Calculated properties

In experiments on SiC (F-43m), the volume is 10.35 Å³/atom (diffraction). revPBE gives 3C-SiC in F-43m a volume of 10.5 Å³ per atom.
DFT (PBEsol) predicts that Na4InVO6 in Cm has a volume of 14.9 Å³ per atom.
r2SCAN+SOC predicts that Ga2PAs in P3m1 (remark: doubtful: it includes the strain energy of another functional's geometry) has a formation energy of -0.47 eV per atom.
PBE+D3(BJ) predicts that a sheet of 1T-HfS2 in P-3m1 (4 layers) has a cleavage energy of 0.42 J/m².